Crystal; Symmetry; Case; Method; Remark; Result; expt.
rhombohedral In1 Pb1 Te1; R-3m; at 4.5 GPa; DFT-LDA; -; DOS within ~0.2 eV of E_F 0.135 states/eV per atom; -
orthorhombic Ge4 Nb1 Ti1; F222; -; GGA-PBE; -; DOS within ~0.2 eV of E_F 0.356 states/eV per atom; -
trigonal Ba1 Cd2 P2; P-3m1; +1.6% (0001) biaxial strain; GW (G0W0 from PBE); -; calculated band gap E_g 1.00 eV; unstrained Ba1 Cd2 P2 (P-3m1): band gap 1.46 eV (powder, photoluminescence)
tetragonal As1 Mn3 Ni1; P4/mmm; -; PET-OMat-S (machine-learned potential); not the ground state; "elastic tensor component C11 242.7 GPa; elastic tensor component C12 -1.93 GPa; elastic tensor component C13 17.45 GPa; elastic tensor component C33 252.6 GPa; elastic tensor component C44 -1.51 GPa"; -
TiTaVSi6; P2; -1% biaxial strain in the (001) plane; MACE-MPA-0 (machine-learned potential); -; volume per atom 13.6 Å^3/atom; -
Sn2SSe; Amm2; -; r2SCAN+rVV10; -; reciprocal of the direction-averaged inverse hole effective mass 0.106 m_0; -
trigonal ordered In0.5Ga0.5Sb; P3m1; at 1.5 GPa; GGA-PBEsol; -; "cell length a 4.405 Å; lattice constant c 7.289 Å; D_calc 5.803 g/cm³; nearest-neighbor distance averaged over all atoms 2.671 Å; smallest first-neighbour distance of antimony 2.632 Å; longest Sb–neighbour distance in the first coordination sphere 2.793 Å"; -
tetragonal PbTiO3; -; uniaxial [001] strain of -0.8%; GW (G0W0 from PBE); -; calculated E_g (direct) 4.574 eV; -
orthorhombic N5 V4 Zr1; Immm; -; r²SCAN; -; DOS within ~0.2 eV of E_F 0.673 states/eV per atom; -
tetragonal Al1 La2 Mn1 O6; P4/mmm; at 4 GPa; r²SCAN; -; "DOS within ~0.2 eV of E_F 0.075 states/eV per atom; largest local magnetic moment (spin contribution) 3.268 μ_B"; -
CO2; P42/mnm; at 9 GPa; r²SCAN; -; H − H(P6222) 840.1 meV/atom; -
trigonal Co1 Pd1; P-3m1; -1% (0001) biaxial strain; GGA-PBE; not the ground state; magnetization M 0.00 μB per atom; unstrained Co1 Pd1 (alloy, Fm-3m): saturation moment per atom 1.165 μB (magnetic induction)
monoclinic ordered Ga0.5Al0.5Sb; Cm; +2.4% (001) biaxial strain; DFT-LDA; -; volume per atom 29.1 Å^3/atom; -
β-quartz SiO2; -; -1% (0001) biaxial strain; GGA-PBEsol; -; "cell length a 5.035 Å; lattice constant c 5.633 Å; D_calc 2.420 g/cm³; nearest-neighbor distance averaged over all atoms 1.614 Å; smallest first-neighbour distance of oxygen 1.614 Å; longest O–neighbour distance in the first coordination sphere 1.614 Å"; unstrained SiO2 (β-quartz, P6222): a = 5.02, c = 5.48 Å (single crystal, high-temperature phase, stable above 573 C), density 2533 kg/m³ (high-temperature phase)
Mn2CuCoGe2; P-6m2; +0.8% uniaxial strain along [1-100]; MACE-MPA-0 (machine-learned potential); -; volume per atom 13.2 Å^3/atom; -
trigonal Hf1 Se4 V1; P-3m1; +1% (0001) biaxial strain; PBE+D3(BJ); -; volume per atom 21.8 Å^3/atom; -
monoclinic Al1 Cl3; C2/m; +1.5% (001) biaxial strain; PBE+D3(BJ); -; "cell length a 6.033 Å; unit-cell parameter b 10.44 Å; lattice constant c 6.178 Å; D_calc 2.399 g/cm³; nearest-neighbor distance averaged over all atoms 2.343 Å; smallest first-neighbour distance of chlorine 2.343 Å"; "Al1 Cl3 (C2/m): a = 5.914, b = 10.234, c = 6.148 Å (diffraction structure refinement, on the paper's own axes); unstrained Al1 Cl3 (C2/m): density 2.4 g/cm³ (293 K, printed as specific gravity)"
orthorhombic Ca4 Ni2 O7; Cmce; -; r²SCAN; -; largest local magnetic moment (spin contribution) 0.870 μ_B; -
tetragonal SrTiO3; I4/mcm; +1.5% biaxial strain in the (001) plane; rigid-ion Morse (force field); doubtful; "strain-induced change in total energy 4.181 meV/atom; mean in-plane stress σ_∥ (positive = tensile) 3.607 GPa"; -
trigonal In1 O3 Y1; P3m1; lattice parameters set to LaYO3 values; HSE06@PBE; -; calculated E_g (direct) 2.454 eV; -
Ti4Mo2CN; P-3m1; at 8 GPa; GGA-PBEsol; -; DOS within ~0.2 eV of E_F 0.864 states/eV per atom; -
monoclinic Se3 Si1 Zn1; Cm; -; rVV10; -; formation energy from the elements -0.34 eV per atom; -
tetragonal Fe2 Ni1 Pt1; P4mm; uniaxial [001] strain of +2%; GGA-PBEsol; -; volume per atom 12.3 Å^3/atom; -
2H-MoTe2; P63/mmc; +2.4% uniaxial strain along [1-100]; r2SCAN+rVV10; without LO-TO splitting; top zone-centre optical mode 292 cm^-1; unstrained MoTe2 (P63/mmc): highest zone-centre phonon 290 cm⁻¹ (micro-Raman)
BaSrZr2O6; Cmcm; +0.8% biaxial strain in the (001) plane; GGA-PBE; -; volume per atom 14.8 Å^3/atom; -
tetragonal In1 Se1; I4/mcm; lattice parameters set to InTe values; DFT-LDA; without LO-TO splitting; top zone-centre optical mode 216 cm^-1; unstrained In1 Se1 (γ (3R), R3m): highest zone-centre phonon 225 cm⁻¹ (single crystal, A1 nonpolar mode, Raman scattering)
KCa4AsO3; P-6m2; -3% biaxial strain in the (10-10) plane; GGA-PBEsol; -; reciprocal of the direction-averaged inverse hole effective mass 2.129 m_0; -
tetragonal N2 Sc1 Y1; P4/mmm; -; GGA-PBEsol; -; bulk elastic modulus 186 GPa; -
hexagonal Li1 Rb1 S1; P63/mmc; -; GGA-PBE; -; "elastic tensor component C33 43.19 GPa; elastic tensor component C44 15.83 GPa; Poisson's ratio (Hill) 0.215; aggregate compressional wave velocity V_P 4.286 km/s; polycrystalline shear wave velocity 2.581 km/s; Debye temperature derived from elastic moduli 288.4 K"; -
orthorhombic C5 Nb1 Si4; Imm2; -; GGA-PBEsol; -; volume per atom 11.0 Å^3/atom; -
ordered Sn0.5Ge0.5STe0.5Se0.5; -; two-dimensional crystal, uniaxial strain ε_yy = +3%, y in-plane and ⊥ shortest lattice vector; GGA-PBE; -; in-plane lateral strain -0.893 %; -
Al2PAs; R3m; -; HSE; -; calculated E_g (direct) 2.921 eV; -